According to r2SCAN, Ta6Mo5Co in Immm, No. 71 has a magnetic moment of 0.0 μB per atom.
At the r²SCAN+U level, Cd2Pd3O8 in C2/m, No. 12 shows a magnetic moment of 0.0 μB per atom.
According to r2SCAN, In3Ga5O12 in Ia-3d, No. 230 has a compression modulus of 169 GPa.
At the strained cells' levels (r²SCAN, without spin-orbit coupling) level, CuIn5Se4S4 in P-42m, No. 111 shows a deformation potential Ξ of the conduction band of 2.4 eV.
According to optB88-vdW, Th2SI2 in R-3m, No. 166 has a formation energy per atom of -1.5 eV per atom.
At the r²SCAN+U level, monoclinic trirutile CrTa2O6 shows a shear modulus of 82 GPa and an elastic modulus of 213 GPa.
At the r2SCAN level, HfTa5Nb6 in Immm shows a formation energy per atom of 0.0 eV per atom.
According to r²SCAN+U, LiNi2O4 in Imma has a density of 4.84 g/cc and an energy relative to the most stable decomposition products of -8 meV/atom.
According to r²SCAN+rVV10, NiAs-type IrSn has a volume per atom of 19 Å³/atom. Experimentally, it has a volume of 19.05 Å³/atom (diffraction).
According to G0W0@r²SCAN, YMoO3 in Pnma, No. 62 (start: r²SCAN) has a G0W0 quasiparticle band gap (r2SCAN starting point) of 2.44 eV, a spin-conserving E_g^dir (G0W0/r²SCAN) of 2.44 eV, a CBM spin splitting (G0W0, r²SCAN starting point) of 0.00 eV and a VBM spin splitting from G0W0 with an r2SCAN starting point of 0.00 eV.
According to r²SCAN+U, MgNi4O8 in R-3m, No. 166 has a shear modulus of 74 GPa and an elastic modulus of 183 GPa.
According to r2SCAN, BaPd2Ga in Pmmn, No. 59 has a density of 7.37 g/cc, an energy relative to the most stable decomposition products of -5 meV/atom, a cohesive energy per atom of 4.00 eV per atom and a total DOS at the Fermi energy of 0.33 per eV per atom.
According to r2SCAN, Ag5Au3 (0 0 1) in Cmmm, No. 65 has a surface energy of 1.0 J m⁻².
At the Boltzmann equation in the hybrid HSE06 level, DySnSbO6 in P312 shows a wave-like tunneling fraction of κ_L at room temperature from the Boltzmann transport equation with HSE06 of 1.31 %, a lattice thermal conductivity anisotropy ratio κ_max/κ_min at room temperature (BTE, HSE06) of 1.33, a HSE06 lattice thermal conductivity along the least conductive direction at room temperature of 10.1 W/m·K, a mode-averaged relative phonon linewidth ⟨Γ/ω⟩ (HSE06 + BTE, 300 K) of 0.90 % and a HSE06-BTE ⟨κ_l⟩ at room temperature of 12.29 W/m·K.
According to r2SCAN, Zr2MoIn in P4/mmm has a volume per atom of 20 Å³/atom.
At the r²SCAN with the coupling to phonons level, Sc6MgRu5 in Immm, No. 71 shows a r2SCAN electronic specific heat coefficient γ, including any spin-orbit correction of 20.60 mJ/(mol K²).
At the HSE06 level, YAuS2 in P63/mmc, No. 194 shows a calculated minimum direct band gap of 3.09 eV.
At the HSE06 level, Ba2Zr7O16 in R-3, No. 148 shows a lattice thermal conductivity κ_a at room temperature (Boltzmann transport, HSE06 hybrid functional) of 4.34 W/m·K, a phononic thermal conductivity κ_ph parallel to the crystallographic b axis at room temperature from the BTE at the HSE06 level of 4.34 W/m·K, a HSE06 lattice thermal conductivity κ_lat in the c direction at room temperature from the phonon Boltzmann equation of 5.69 W/m·K, a κ-weighted median phonon MFP (HSE06, BTE, 300 K) of 33.8 nm, an average isotopically pure lattice thermal conductivity at room temperature (BTE, HSE06) of 4.80 W/m·K and a relative weight of the four-phonon channel in the scattering of phonons that carry heat, from HSE06-based Boltzmann transport at room temperature of 3.9 %.
At the linear response in PBEsol level, D022 NbAl3 in I4/mmm shows an electron-phonon coupling strength of 0.08.
At the r2SCAN level, MgFeGe in P4/nmm, No. 129 shows a density of 5.28 g/cc, an energy relative to the most stable decomposition products of 43 meV/atom, a cohesive energy per atom of 3.58 eV per atom and a total DOS at the Fermi energy of 0.41 per eV per atom.
At the r2SCAN level, La4HfN5 in I4, No. 79 shows a magnetic moment of 0.0 μB per atom.
At the PBEsol+DMFT at 600 K with no U on the anions level, double perovskite Sr2CoTeO6 shows an optical absorption edge of the insulator at α = 5 μm⁻¹ from dynamical mean-field theory of 3.1 eV, a DMFT absorption coefficient at 633 nm of 0.1 per μm, a R(633 nm) from DMFT of 14 %, a paramagnetic-phase gap from DMFT optics of 1.4 eV and a DMFT-calculated solar absorptivity of the insulator at a film thickness of 200 nm of 10 %.
According to r2SCAN, Ba2MnReO6 in Fm-3m, No. 225 has a highest magnetic moment on any atom of 4.11 Bohr magnetons, a J_s of 0.34 T, a spin polarization ratio at the Fermi energy (absolute value) of 100 % and a FM stabilisation energy against the most favourable competing order of 88 meV per magnetic atom. Experimentally, it has a saturation moment per atom of 0.391 μB.
According to HSE06, TaNb2O6 in P42/mnm has a highest magnetic moment on any atom of 0.19 Bohr magnetons and a J_s of 0.11 T.